Computed values

Calculations on Co3NiSi8 (C2/m) (+0.5% biaxial strain in the (001) plane) with GFN1-xTB (tight binding) yield a strain energy per atom of 0.353 meV per atom and an average in-plane normal stress (+ tensile, − compressive) of 0.784 GPa. Calculations on La3Sc2N5 (C2/m) (+0.5% biaxial strain in the (001) plane) with MACE-MPA-0+D3(BJ) (machine-learned potential) yield a volume per atom of 15.3 Å3/atom. With PBE, we obtain for SnSi5Ge6 (C2) a hole effective mass (harmonic mean over directions) of 0.101 m₀. With PBEsol, we obtain for Sn3SSe2 (I4/mmm) a mass per unit volume of 5.931 g/cc, a ⟨dNN⟩ of 2.906 angstrom, a lattice parameter a of 4.163 angstrom, a unit-cell parameter c of 17.64 angstrom and a ⟨d⟩ from the Sn site to its 6 NNs of 2.943 angstrom. Calculations on Bi2FeAlO6 (R-3) (-1% biaxial strain in the (0001) plane) with PBE yield a maximum local spin moment of 3.979 Bohr magnetons, a strain energy per atom of 2.706 meV per atom and an average in-plane normal stress (+ tensile, − compressive) of -3.349 GPa. Calculations on Hf2Se3Te (Cm) (P3m1 order) with rSCAN (remark: doubtful: it includes the strain energy of another functional's geometry) yield a total energy with respect to the P21/m-ordered phase of -0.192 meV per atom. Calculations on MgSiP2 (magnesium silicon phosphide) (Pna21) with HSE06@PBE yield a calculated band gap of 2.54 eV. In experiments on MgSiP2 (chalcopyrite, I-42d), the band gap is 2.34 eV (UV-vis-NIR transmittance). Calculations on Co2NiSi6 (I4/mmm) with SevenNet-0 (machine-learned potential) yield a volume per atom of 13.0 Å3/atom. Calculations on Bi3SbTe6 (R3m) with HSE06 yield a calculated band gap of 0.65 eV. With PET-OMat-S (machine-learned potential), we obtain for bcc tungsten (-4.5% biaxial strain in the (001) plane, other dimensions held) a strain energy per atom of 159.1 meV per atom and an average in-plane normal stress (+ tensile, − compressive) of -39.15 GPa. Calculations on Ga4SeS3 (Pm) with PBEsol yield a ⟨d⟩ from the Ga site to its 4 NNs of 2.381 angstrom. With PBE, we obtain for YHfNbAl (Pmm2) a calculated band gap of 0.00 eV. With PBEsol, we obtain for TaN (tantalum mononitride) (P-62m) (-1% biaxial strain in the (0001) plane) a strain perpendicular to the (0001) plane of 0.520 %. Calculations on AgTiAl2 (P-6m2) with AM05 yield a volume per atom of 16.0 Å3/atom. With PET-OMAD-S (machine-learned potential), we obtain for InSbTe3 (C2/m) (remark: doubtful: it includes the strain energy of another functional's geometry) a formation energy per atom of -0.12 eV per atom. With optB88-vdW, we obtain for TaGe2 (tantalum digermanide) (P6222) (+1.5% uniaxial strain along [0001]) (remark: doubtful) a strain energy per atom of 3.787 meV per atom. Calculations on CoSnSb2 (R3m) with PBEsol yield a formation energy per atom of 0.26 eV per atom. With r2SCAN+D3(BJ), we obtain for CdCl2 (cadmium(II) chloride) (R-3m) (+4.5% shear strain between [0001] and [1-100]) a calculated smallest direct gap of 4.245 eV. In the lab, unstrained CdCl2 (R-3m) shows a band gap of 6.4 eV (single crystal, near-normal-incidence reflectance). Calculations on Ge4SSe2Te (Pm) (+1.12% shear strain between [100] and [010]) with rev-vdW-DF2 yield a hole effective mass (harmonic mean over directions) of 0.527 m₀, a strain energy per atom of 0.400 meV per atom and a shear stress of 0.479 GPa. With PBEsol, we obtain for SnGe (P63mc) a volume per atom of 28.7 Å3/atom. With LDA, we obtain for MoW3Te8 (Pm) a density of electronic states g(E) within roughly 0.4 eV on either side of the Fermi level of 0.319 states/eV per atom. With revTPSS, we obtain for PbSiC2 (Pmm2) (at 2 GPa) a density of electronic states g(E) within roughly 0.2 eV on either side of the Fermi level of 0.306 states/eV per atom and a ⟨vF⟩ of 8.311 10⁵ m/s. With LDA, we obtain for WMo3Te8 (P-6m2) (remark: doubtful) a hole effective mass (harmonic mean over directions) of 1.596 m₀. Calculations on Sc3GaN4 (P4/mmm) with GW (G₀W₀@PBE) yield a calculated band gap of 1.20 eV.